{"formula": "SnI4", "sg": "P-43m", "xc": "rev-vdW-DF2", "volume [Å3/atom]": 44.7, "experimental value": "SnI4 (Pa-3): volume = 46.07 Å³/atom (diffraction)"}
{"formula": "TaNbV2O10", "sg": "Pm, No. 6", "xc": "DFT (r2SCAN)", "CBM effective mass [m_e]": 2.48}